DFT results

Formula; Symmetry; Theory; Remark; Result; lab value
triclinic CaNiMoO₆; P1̄; r²SCAN+U; -; "site magnetic moment (max.) 1.63 μ_B; saturation magnetization 0.00 T; energy of the lowest non-ferromagnetic order relative to the ferromagnetic state -4 meV per magnetic atom"; -
Ru2VO6; P21; r²SCAN+U; -; "site magnetic moment (max.) 0.61 μ_B; saturation magnetization 0.00 T; energy of the lowest non-ferromagnetic order relative to the ferromagnetic state -38 meV per magnetic atom"; -
tetragonal Y₃Rh₂Sb₃; I4/mmm; r²SCAN; -; "site magnetic moment (max.) 0.55 μ_B; saturation magnetization 0.00 T; absolute spin polarisation at the Fermi level 0.00 %; energy of the lowest non-ferromagnetic order relative to the ferromagnetic state -9 meV per magnetic atom"; -
orthorhombic CaNb₆Ga; Cmcm; r²SCAN; the magnetic order is undecided; "site magnetic moment (max.) 0.05 μ_B; saturation magnetization 0.01 T; absolute spin polarisation at the Fermi level 1 %"; -
trigonal Pd₃C₂; P3̄1m; r²SCAN; the magnetic order is undecided; "site magnetic moment (max.) 0.49 μ_B; saturation magnetization 0.23 T; absolute spin polarisation at the Fermi level 81 %; energy of the lowest non-ferromagnetic order relative to the ferromagnetic state 0.0 meV per magnetic atom"; -
monoclinic Mg₂Mn₃Si; C2; r²SCAN; -; "site magnetic moment (max.) 3.40 μ_B; saturation magnetization 0.00 T; absolute spin polarisation at the Fermi level 0.00 %; energy of the lowest non-ferromagnetic order relative to the ferromagnetic state -51 meV per magnetic atom"; -
SrCoN; P42/mmc; r²SCAN; -; "site magnetic moment (max.) 1.44 μ_B; saturation magnetization 0.00 T; absolute spin polarisation at the Fermi level 0.00 %; energy of the lowest non-ferromagnetic order relative to the ferromagnetic state -303 meV per magnetic atom"; -
LiFe3Ni3SiP3; Amm2; r²SCAN; -; "site magnetic moment (max.) 2.44 μ_B; saturation magnetization 0.00 T; absolute spin polarisation at the Fermi level 0.00 %; energy of the lowest non-ferromagnetic order relative to the ferromagnetic state -61 meV per magnetic atom"; -
CrBrCl2; Cmcm; r²SCAN; -; "site magnetic moment (max.) 2.67 μ_B; saturation magnetization 0.00 T; energy of the lowest non-ferromagnetic order relative to the ferromagnetic state -58 meV per magnetic atom"; -
Cu5FeSc4Ga2O13; P-6m2; r²SCAN+U; -; "site magnetic moment (max.) 3.69 μ_B; saturation magnetization 0.00 T; energy of the lowest non-ferromagnetic order relative to the ferromagnetic state -296 meV per magnetic atom"; -
tetragonal ZrMoO₄; P4̄2₁m; r²SCAN; the magnetic order is undecided; "site magnetic moment (max.) 0.25 μ_B; saturation magnetization 0.00 T; absolute spin polarisation at the Fermi level 0.00 %; energy of the lowest non-ferromagnetic order relative to the ferromagnetic state -1 meV per magnetic atom"; -
tetragonal BaMnCuAsTe; P4/nmm; r²SCAN; -; "site magnetic moment (max.) 3.98 μ_B; saturation magnetization 0.00 T; energy of the lowest non-ferromagnetic order relative to the ferromagnetic state -420 meV per magnetic atom"; -
triclinic KCu₂Cl₄F; P1̄; r²SCAN; the magnetic order is undecided; "site magnetic moment (max.) 0.64 μ_B; saturation magnetization 0.00 T; energy of the lowest non-ferromagnetic order relative to the ferromagnetic state -5 meV per magnetic atom"; -
tetragonal MnRhGa₂; P4/mmm; r²SCAN; -; "site magnetic moment (max.) 3.21 μ_B; saturation magnetization 0.59 T; absolute spin polarisation at the Fermi level 29 %; energy of the lowest non-ferromagnetic order relative to the ferromagnetic state 13 meV per magnetic atom"; -
hexagonal Sc₂B; P6̄m2; r²SCAN; -; "site magnetic moment (max.) 0.47 μ_B; saturation magnetization 0.04 T; absolute spin polarisation at the Fermi level 3 %; energy of the lowest non-ferromagnetic order relative to the ferromagnetic state -4 meV per magnetic atom"; -
rhombohedral Sc₆SbO₁₂; R3̄; r²SCAN; the magnetic order is undecided; "site magnetic moment (max.) 0.11 μ_B; saturation magnetization 0.05 T; absolute spin polarisation at the Fermi level 93 %; energy of the lowest non-ferromagnetic order relative to the ferromagnetic state 3 meV per magnetic atom"; -
Ni3SnTeO8; R-3m; r²SCAN+U; the magnetic order is undecided; "site magnetic moment (max.) 1.34 μ_B; saturation magnetization 0.30 T; absolute spin polarisation at the Fermi level 98 %; energy of the lowest non-ferromagnetic order relative to the ferromagnetic state 3 meV per magnetic atom"; -
rhombohedral BiNbReO₆; R3; HSE; -; "site magnetic moment (max.) 1.36 μ_B; saturation magnetization 0.00 T; energy of the lowest non-ferromagnetic order relative to the ferromagnetic state -90 meV per magnetic atom"; -
monoclinic Ni₂SiO₅; C2/m; r²SCAN+U; the magnetic order is undecided; "site magnetic moment (max.) 1.68 μ_B; saturation magnetization 0.14 T; energy of the lowest non-ferromagnetic order relative to the ferromagnetic state -16 meV per magnetic atom"; -
tetragonal Fe₃B₂; P4/mbm; r²SCAN; -; "site magnetic moment (max.) 2.67 μ_B; saturation magnetization 1.90 T; absolute spin polarisation at the Fermi level 32 %; energy of the lowest non-ferromagnetic order relative to the ferromagnetic state 125 meV per magnetic atom"; -
Cr2Ga3Si; P4mm; r²SCAN; -; "site magnetic moment (max.) 2.53 μ_B; saturation magnetization 0.00 T; absolute spin polarisation at the Fermi level 0.00 %; energy of the lowest non-ferromagnetic order relative to the ferromagnetic state -23 meV per magnetic atom"; -
NaCu2O2; Pnma; r²SCAN+U; -; "site magnetic moment (max.) 0.64 μ_B; saturation magnetization 0.00 T; energy of the lowest non-ferromagnetic order relative to the ferromagnetic state -1 meV per magnetic atom"; ordered moment = 0.56 μB (orthorhombic, powder, for Cu, neutron diffraction)
monoclinic Fe₂O(PO₄); C2/c; HSE; -; "site magnetic moment (max.) 3.96 μ_B; saturation magnetization 0.00 T; energy of the lowest non-ferromagnetic order relative to the ferromagnetic state -55 meV per magnetic atom"; Fe2O(PO4) (Pnma): ordered moment = 4.22 μB (for Fe, the larger of two iron sites, at 12.1 K)
tetragonal Mn₂Nb₈O₇; I4/mmm; r²SCAN; -; "site magnetic moment (max.) 2.30 μ_B; saturation magnetization 0.00 T; absolute spin polarisation at the Fermi level 0.00 %"; -
V12Fe5B2; Cmmm; r²SCAN; -; "site magnetic moment (max.) 2.62 μ_B; saturation magnetization 0.08 T; absolute spin polarisation at the Fermi level 0.00 %"; -
monoclinic HfMoFe₅Al₃; C2/m; r²SCAN; -; "site magnetic moment (max.) 2.28 μ_B; saturation magnetization 0.00 T; absolute spin polarisation at the Fermi level 0.00 %"; -
monoclinic MnPd₂Pt₂; C2/m; r²SCAN; -; "site magnetic moment (max.) 4.14 μ_B; saturation magnetization 0.00 T; absolute spin polarisation at the Fermi level 0.00 %; energy of the lowest non-ferromagnetic order relative to the ferromagnetic state -74 meV per magnetic atom"; -
CuNi3O4; Cmmm; HSE; the magnetic order is undecided; "site magnetic moment (max.) 1.68 μ_B; saturation magnetization 0.00 T"; -
GeMoO4; Cc; r²SCAN; the magnetic order is undecided; "site magnetic moment (max.) 0.15 μ_B; saturation magnetization 0.00 T; energy of the lowest non-ferromagnetic order relative to the ferromagnetic state 0.0 meV per magnetic atom"; -
orthorhombic CoRhGe; Pnma; r²SCAN; -; "site magnetic moment (max.) 1.30 μ_B; saturation magnetization 0.45 T; absolute spin polarisation at the Fermi level 67 %; energy of the lowest non-ferromagnetic order relative to the ferromagnetic state 12 meV per magnetic atom"; -
monoclinic MgCr₂ZrTe₅; P2₁/m; r²SCAN+rVV10; the magnetic order is undecided; "site magnetic moment (max.) 3.63 μ_B; saturation magnetization 0.34 T; absolute spin polarisation at the Fermi level 43 %; energy of the lowest non-ferromagnetic order relative to the ferromagnetic state 0.0 meV per magnetic atom"; -
B20 MnGe; -; r²SCAN; -; "site magnetic moment (max.) 3.19 μ_B; saturation magnetization 0.00 T; absolute spin polarisation at the Fermi level 0.00 %; energy of the lowest non-ferromagnetic order relative to the ferromagnetic state -19 meV per magnetic atom"; "ordered moment = 1.81 μB (for Mn, in a model of a helix of constant moment, at 1.8 K, by neutron diffraction, on a powder), saturation moment per atom = 0.95 μB (B20, in a saturating field, 5 K, approximate; field-induced technical saturation above about 13 T, helimagnet, magnetization curves)"